[BLYP] Br₂Mg in P-3m1, no. 164 (remark: it relaxed far from the starting structure): average volume per atom = 50.0 Å3/atom
[MACE-MPA-0 (a learned potential that was trained on PBE), at its own relaxed structure and not DFT's] Na₂O₃Si in Cmc2₁, no. 36: average volume per atom = 13.4 Å3/atom [experiment: volume 12.58 Å³/atom (diffraction)]
[vdW-DF2] TeI4 in I41/amd: average volume per atom = 47.7 Å3/atom
[hybrid DFT (HSE06)] tetragonal spinel LiZnNbO4 in P4322: average volume per atom = 11.1 Å3/atom [experiment: volume 11.07 Å³/atom (293 K, diffraction)]